Computed values

Formula	Symmetry	System	Functional	Remark	Result	observed
Ta₄RuCo₇	P2/m, #10	-	SevenNet-0 (machine-learned potential)	-	ΔHf -0.24 eV atom⁻¹	-
NaSbS₂	C2/c, #15	-	WC	-	calculated Eg (direct) 0.532 eV	NaSbS2 (alloy, Fm-3m): smallest direct gap = 2.0 eV (film, optical absorption)
In₂Ga₃Sb₅	Cm, #8	-	PET-OMat-S (machine-learned potential)	-	wavenumber of the lowest-lying optical phonon at the Brillouin zone centre (negative if imaginary) 37.10 1/cm	-
Pd₄Co₄Si₃Ge	I4mm, #107	-	GGA-PBEsol	-	ΔHf -0.54 eV atom⁻¹	-
AlTi₂NbN₄	R3m, #160	-	SevenNet-0 (machine-learned potential)	-	elastic modulus C44 156.8 GPa; Hill-averaged Poisson ratio 0.305; isotropic aggregate VP 8.776 km/s; polycrystalline transverse sound velocity 4.647 km/s; Debye temperature derived from elastic moduli 722.9 K	-
Ga₄B₃N₇	R3m, #160	-	r²SCAN	-	me* 0.42 m₀	-
Pt3AgCu2Al2	Pmmm	-	r²SCAN	-	bulk modulus 188 GPa	-
Ca3Ni8In	R3m	at 15 GPa	PET-OMat-S (machine-learned potential)	-	volume 13.3 Å³ per atom	-
UHg2	P6/mmm	-	LDA	-	wavenumber of the lowest-lying optical phonon at the Brillouin zone centre (negative if imaginary) 50.38 1/cm	-
Nb₃Ni₂	P6₃/mmc, #194	-	HSE	-	wavenumber of the lowest-lying optical phonon at the Brillouin zone centre (negative if imaginary) 75.21 1/cm	-
PuCo₂	Fd3̄m, #227	-	PET-OMat-S (machine-learned potential)	without LO-TO splitting	highest Γ-point phonon frequency 315 1/cm	-
Y₃Ga₂PbGe	Cm, #8	-	r2SCAN+SOC	-	D(E) averaged from about 0.2 eV below to about 0.2 eV above EF 0.537 states/eV per atom	-
La₄NbZrO₁₀	Amm2, #38	-	r²SCAN	-	volume 17.4 Å³ per atom	-
bcc Nb	-	-	HISS	-	volume 17.8 Å³ per atom	volume = 17.98 Å³/atom (diffraction)
VWZn	P3m1, #156	-	rev-vdW-DF2	-	D(E) averaged from about 0.2 eV below to about 0.2 eV above EF 0.786 states/eV per atom; Fermi velocity averaged over the Fermi surface 2.992 10⁵ m/s	-
TlPbI₃	Cmcm, #63	ε_biax = +3.6% in the (001) plane, all other strains zero	r²SCAN	-	average nearest-neighbor distance 3.325 Å; shortest bond length from Pb to its first coordination sphere 3.259 Å; maximum first-shell bond length around lead 3.299 Å	-
TiTaNiAl₅	P2, #3	-	r²SCAN	-	D(E) averaged from about 0.2 eV below to about 0.2 eV above EF 0.616 states/eV per atom	-
In₂Si₂O₇	Fd3̄m, #227	pressurized to 10 GPa	r²SCAN	-	mh* (harmonic average over directions) 1.579 m₀	-
Al₂P₂SnO₈	P3̄, #147	-	BEEF-vdW	-	volume 17.8 Å³ per atom	-
Ba10N4SeS3	P1	-	r²SCAN	-	bulk modulus 32 GPa	-
HfCrCN	P3m1, #156	-	HSE	not the ground state; doubtful: it includes the strain energy of another functional's geometry	ΔHf -0.27 eV atom⁻¹	-
Nb3VN5	Cm	-	PBEsol+DMFT	-	highest long-lived on-site d-electron moment in the paramagnetic (PM) phase 0.589 μ_B; maximum short-time (τ = 0) d-shell moment 1.797 μ_B; quasiparticle mass enhancement 1/Z 1.549	-
YScSn₆	P4/mmm, #123	-	LDA	-	D(E) averaged from about 0.2 eV below to about 0.2 eV above EF 0.592 states/eV per atom	-
SnSO₃	P2₁/m, #11	-	r²SCAN	-	ΔHf -1.30 eV atom⁻¹	-